First-principles data

## Co4Ta5W (P4/mmm, tetragonal), at the lattice parameters of Ta5WMo4
r2SCAN+rVV10 results
density of states N(E) averaged over approximately EF ± 0.2 eV: 0.494 states/eV per atom
spin polarization near the Fermi level: 46.18 %
largest local spin magnetic moment μ_spin: 1.780 μ_B

## Mg3MoO6 (R3, rhombohedral)
MACE-MPA-0 (machine-learned potential) results
elastic stiffness c44: 60.56 GPa
Hill-averaged Poisson ratio: 0.286
polycrystalline longitudinal sound velocity: 7.500 km/s
transverse sound velocity vt of the polycrystalline aggregate: 4.106 km/s
Debye temperature derived from elastic moduli: 613.5 K

## C4MoNbSi2 (P3m1, trigonal), P3m1 configuration, 10% heteroatomic pairs
mBEEF results
remark: doubtful: it includes the strain energy of another functional's geometry
E_form: 0.10 eV per atom

## Ba2In4IrRu (Amm2, orthorhombic)
BLYP results
density of states N(E) averaged over approximately EF ± 0.2 eV: 0.643 states/eV per atom

## Zr3S2Se2Te2 (P3m1)
r2SCAN+rVV10 results
remark: doubtful: it includes the strain energy of another functional's geometry
E_form: -1.28 eV per atom

## HfNi8 (I4/mmm)
MACE-MPA-0 (machine-learned potential) results
shear modulus (VRH average): 77.24 GPa
aggregate Young's modulus Y (VRH): 202.9 GPa
elastic stiffness c11: 301.0 GPa
elastic stiffness c12: 92.08 GPa
elastic stiffness c13: 147.2 GPa
elastic stiffness c33: 261.1 GPa

## LiNbO3-type GeO3Zn (R3c, rhombohedral)
MACE-MPA-0 (machine-learned potential) results
volume: 9.9 Å³/atom

## BaLa2ZnS5 (I4/mcm)
HSE06 results
calculated smallest direct gap: 2.348 eV

## TaNiCo2 (P4/mmm)
PBEsol+SOC results
density of states N(E) averaged over approximately EF ± 0.2 eV: 0.651 states/eV per atom
largest local spin magnetic moment μ_spin: 0.390 μ_B
maximum magnitude of the site-projected orbital moment: 0.019 μ_B

## C2InNb4Sn (P-6m2, hexagonal)
r2SCAN results
density of states N(E) averaged over approximately EF ± 0.2 eV: 0.464 states/eV per atom
shear modulus (VRH average): 89.78 GPa
aggregate Young's modulus Y (VRH): 228.1 GPa
elastic stiffness c11: 269.9 GPa
elastic stiffness c12: 92.99 GPa
elastic stiffness c13: 125.1 GPa

## GePSb2Sc4 (P-3m1, trigonal)
MACE-MPA-0 (machine-learned potential) results
shear modulus (VRH average): 30.53 GPa
aggregate Young's modulus Y (VRH): 79.86 GPa
elastic stiffness c11: 90.56 GPa
elastic stiffness c12: 47.51 GPa
elastic stiffness c13: 63.06 GPa
elastic stiffness c33: 104.2 GPa

## Co4Ga2MgNb (P4/mmm, tetragonal)
r2SCAN results
remark: doubtful: two programs disagree under PBEsol
imaginary part of the refractive index at 589 nm: 2.887

## SrMg4O5 (C2/m)
BEEF-vdW results
calculated band gap: 3.75 eV

## CrF5Mg (C2/c, monoclinic), +−+− spin arrangement
r2SCANh results
largest local spin magnetic moment μ_spin: 2.847 μ_B
relative energy (ferromagnetic start = 0): 0.698 meV per Cr atom

## Na2PbSe4Si (I-42m, tetragonal)
DD-r2SCANH results
energy at which optical absorption first reaches 10 per micrometre: 2.694 eV
reflectivity R(λ = 589 nm): 19.93 %
refractive index at 589 nm: 2.613
imaginary part of the refractive index at 589 nm: 0.000
refractive index at 193 nm: 1.928
imaginary part of the refractive index at 193 nm: 1.693

## Al2NiSe4 (C2/m, monoclinic), at the lattice parameters of NiCo2Se4
LDA results
density of states N(E) averaged over approximately EF ± 0.2 eV: 0.391 states/eV per atom

## Ca2HgMgSb4 (I-4m2, tetragonal)
r2SCAN results
E_form: -0.65 eV per atom

## PbSSnTe (I-4m2, tetragonal)
SG4 results
E_form: -0.33 eV per atom

## CoPd5 (R32), -3% biaxial strain in the (0001) plane
PBEsol results
strain along the (0001) plane normal: 2.579 %

## Si3Sr2 (Cmcm, orthorhombic), +2.4% biaxial strain in (001), no Poisson relaxation
r2SCAN results
⟨dNN⟩: 2.780 Å
minimum distance from Si to its nearest neighbors: 2.373 Å
longest Si bond length in the first coordination shell: 2.445 Å

## Co3Ge2Pt (P-6m2, hexagonal)
PET-OMat-S (machine-learned potential) results
elastic stiffness c11: 202.4 GPa
elastic stiffness c12: 244.3 GPa
elastic stiffness c13: 97.49 GPa
elastic stiffness c33: 247.8 GPa
elastic stiffness c44: 26.91 GPa

## Cl6GeK2 (I4/m, tetragonal)
HSE06 results
calculated band gap: 3.38 eV

## Na3P (Pm-3m, cubic)
HISS results
volume: 41.1 Å³/atom
experiment: Na3P (P63/mmc): volume 23.32 Å³/atom (165 K, diffraction)

## Mg3Nb6O11 (P-3m1, trigonal), -2.25% biaxial strain parallel to (0001)
HSE06 results
strain along the (0001) plane normal: 1.707 %